- pyrite FeSe$_2$: revPBE (remark: doubtful: it includes the strain energy of another functional's geometry) heat of formation -0.19 eV/atom [observed: FeSe2 (Pnnm): formation enthalpy -108.7 kJ/mol (powder, 298.15 K, assessed thermochemical data)]
- SnGeRhVTe$_6$, two-dimensional crystal: DFT-PBE net magnetization 0.20 μB/atom
- SnAuLi [P6$_3$/mmc], $\mathrm{Cd_{Au}}$ defect, 8.33% Cd-doped: DFT-PBE a-axis lattice constant 4.759 angstrom, lattice constant c 6.153 angstrom, average distance from the dopant site to its 11 nearest neighbors 3.105 angstrom, relative change in mean atomic volume 0.831 %
- rutile HfO$_2$(001) surface [P4$_2$/mnm], 8.1 Å slab: HSE06@PBE conduction band minimum below the vacuum level 1.70 eV [observed: HfO2 (phase not stated): electron affinity 2.7 eV]
- ZrHf$_2$Si$_3$O$_{12}$ [P1]: SevenNet-0 (machine-learned potential) G$_H$ 24.71 GPa, Hill-averaged Young's modulus 63.31 GPa, highest Γ-point phonon frequency of the simulation cell 1050 cm-1, mixing enthalpy with respect to P2 HfSiO$_4$ and P2 ZrSiO$_4$ -0.659 meV atom⁻¹, ν$_H$ 0.281, longitudinal sound velocity v$_l$ (polycrystalline) 4.446 km s⁻¹
- RhLi$_4$H$_4$(001) surface [I4/m], 8.0 Å slab: DFT-PBEsol surface formation energy 0.72 J m-2
- TiSn3O8 [P3m1]: DFT-PBEsol volume per atom 27.7 Å3/atom
- SnAlNb$_6$ [Pm$\bar{3}$]: rVV10 density of states N(E) averaged over approximately E$_F$ ± 0.4 eV 1.190 states/eV per atom
- Ga$_3$As$_2$Sb [P3m1], $\mathrm{Si_{As}}$ defect (site 1 of 2), 1-in-8 replacement: DFT-PBEsol a-axis lattice constant 4.104 angstrom, lattice constant c 10.15 angstrom, average distance from the dopant site to its 4 nearest neighbors 2.407 angstrom, relative change in mean atomic volume -0.831 %
- wurtzite AlAs [P63mc], (11-20) surface, 12.0 Å film: DFT-PBE conduction band minimum below the vacuum level 3.84 eV [observed: AlAs (F-43m): electron affinity 3.5 eV (approximate value)]
- TiW2 [Fmmm], (001) surface, 6.7 Å film: DFT-PBE density of states N(E) averaged over approximately E$_F$ ± 0.2 eV 1.034 states/eV per atom
- SnCdP$_2$ chalcopyrite: r2SCAN+D3(BJ) volume per atom 25.1 Å3/atom